DFT results

YIrWO6 in P21/c, no spin
functional: DFT-r2SCAN
atomic volume: 12.4 Å^3/atom

O2Zr in P21/m
functional: DFT-r2SCAN
atomic volume: 11.8 Å^3/atom
observed: O2Zr (P21/c): volume 11.73 Å³/atom (298 K, diffraction)

MoNb2Te4 in Cm
functional: r2SCAN+rVV10
atomic volume: 24.8 Å^3/atom

Ge3N4 in Cm
functional: DFT-r2SCAN
atomic volume: 12.3 Å^3/atom